{"compound": "GaIn5P4Sb2", "space_group": "Cm", "method": "MACE-MPA-0 (machine-learned potential)", "cell volume per atom [Å³/atom]": 28.5}
{"compound": "MnCu3Te2Se2", "space_group": "Cmm2", "method": "DFT (PBEsol)", "cell volume per atom [Å³/atom]": 22.2}
{"compound": "FeTiSi2", "space_group": "Fm-3m", "method": "DFT (PBEsol)", "cell volume per atom [Å³/atom]": 12.5, "experimental value": "FeTiSi2 (Pbam): volume 13.05 Å³/atom (diffraction)"}
{"compound": "IrCo7", "space_group": "P-6m2", "method": "MACE-MPA-0 (machine-learned potential)", "cell volume per atom [Å³/atom]": 11.4}
{"compound": "Cu2AgCo", "space_group": "Pmm2", "method": "DFT (r2SCAN)", "cell volume per atom [Å³/atom]": 12.9}
{"compound": "MgGaSiN3", "space_group": "Cc", "system": "+1% biaxial strain in the (001) plane", "method": "SevenNet-l3i5 (machine-learned potential)", "cell volume per atom [Å³/atom]": 11.3}
{"compound": "carbonyl sulfide (COS)", "space_group": "R3m", "system": "external pressure of 1 GPa", "method": "r2SCAN+D3(BJ)", "cell volume per atom [Å³/atom]": 18.7}
{"compound": "Ga2CuNi3Hf2", "space_group": "P3m1", "system": "[0001] axis strained uniaxially by +0.75%", "method": "PET-OMat-S (machine-learned potential)", "cell volume per atom [Å³/atom]": 14.7}
{"compound": "Hg3Mn3S4Te2", "space_group": "P3m1", "method": "MACE-MPA-0 (machine-learned potential)", "cell volume per atom [Å³/atom]": 27.8}
{"compound": "Pb5CdSe3S3", "space_group": "P4/mmm", "method": "DFT (PBEsol)", "cell volume per atom [Å³/atom]": 26.2}
{"compound": "LuSiO", "space_group": "R-3m", "method": "optB88-vdW", "cell volume per atom [Å³/atom]": 16.5}
{"compound": "Sb2SSe2", "space_group": "R3m", "method": "rVV10", "cell volume per atom [Å³/atom]": 27.2}
{"compound": "Al6InP7", "space_group": "R3m", "system": "[11-20] axis strained uniaxially by -1%", "method": "DFT (PBEsol)", "cell volume per atom [Å³/atom]": 21.0}
{"compound": "C4H5NO4S", "space_group": "P-1", "method": "MACE-MPA-0+D3(BJ) (machine-learned potential)", "cell volume per atom [Å³/atom]": 10.7, "experimental value": "volume 10.29 Å³/atom (150 K, diffraction)"}
{"compound": "Zn2Sr4N2AsP", "space_group": "Pm", "method": "MACE-MPA-0+D3(BJ) (machine-learned potential)", "cell volume per atom [Å³/atom]": 21.2}
{"compound": "Ga2SiGeO6", "space_group": "P31m", "system": "at 3 GPa", "method": "DFT (PBEsol)", "cell volume per atom [Å³/atom]": 11.8}
{"compound": "Y4Ag2ZnGa", "space_group": "R-3m", "method": "hybrid DFT (HSE06)", "cell volume per atom [Å³/atom]": 23.8}
{"compound": "TaN", "space_group": "P63/mmc", "method": "DFT (PBEsol)", "cell volume per atom [Å³/atom]": 10.5, "experimental value": "volume 9.89 Å³/atom (diffraction)"}
{"compound": "RhPbRbF6", "space_group": "F-43m", "method": "DFT (PBEsol)", "cell volume per atom [Å³/atom]": 14.6}
{"compound": "MnCuIn2S4", "space_group": "Amm2", "method": "DFT (r2SCAN)", "cell volume per atom [Å³/atom]": 22.9}
{"compound": "Ti4CoCu", "space_group": "P4/mmm", "system": "-1% biaxial strain in the (110) plane", "method": "EAM (force field)", "remark": "doubtful: it relaxed to a cell whose proportions differ from the given one's by over 8%", "cell volume per atom [Å³/atom]": 15.4}
{"compound": "NbTi3C2N2", "space_group": "R-3m", "system": "external pressure of 12 GPa", "method": "DFT (PBEsol)", "cell volume per atom [Å³/atom]": 9.5}
{"compound": "ordered ZnS0.5Se0.5", "space_group": "Cm", "method": "DFT (PBEsol)", "cell volume per atom [Å³/atom]": 20.8}
{"compound": "TiHf2S3Se3", "space_group": "R3", "method": "rev-vdW-DF2", "cell volume per atom [Å³/atom]": 22.3}
{"compound": "1T-palladium diselenide", "space_group": "P-3m1", "method": "DFT (PBEsol)", "cell volume per atom [Å³/atom]": 19.2, "experimental value": "PdSe2 (Pbca): volume 21.20 Å³/atom (diffraction)"}
{"compound": "Ca2AuN", "space_group": "Cmcm", "method": "DFT (r2SCAN)", "cell volume per atom [Å³/atom]": 19.8, "experimental value": "volume 19.89 Å³/atom (diffraction)"}
{"compound": "GaLi3Te4", "space_group": "I-42m", "method": "PET-OMat-S (machine-learned potential)", "cell volume per atom [Å³/atom]": 29.6}
{"compound": "3R-calcium digermanide", "method": "PBEsol+D3", "cell volume per atom [Å³/atom]": 23.0}
{"compound": "Zn4O3Te", "space_group": "I-42m", "method": "DFT (PBEsol)", "cell volume per atom [Å³/atom]": 14.8}
{"compound": "Co2PtFe2Mn", "space_group": "Cmmm", "method": "PET-OMat-S (machine-learned potential)", "cell volume per atom [Å³/atom]": 12.7}
{"compound": "Ag2GeTe3", "space_group": "Cmc2_1", "system": "-1.5% isotropic strain within the (100) plane", "method": "DFT (PBEsol)", "cell volume per atom [Å³/atom]": 29.9}
{"compound": "Ni2Pt2Pd3Fe3", "space_group": "Pm", "method": "DFT (PBEsol)", "cell volume per atom [Å³/atom]": 13.1}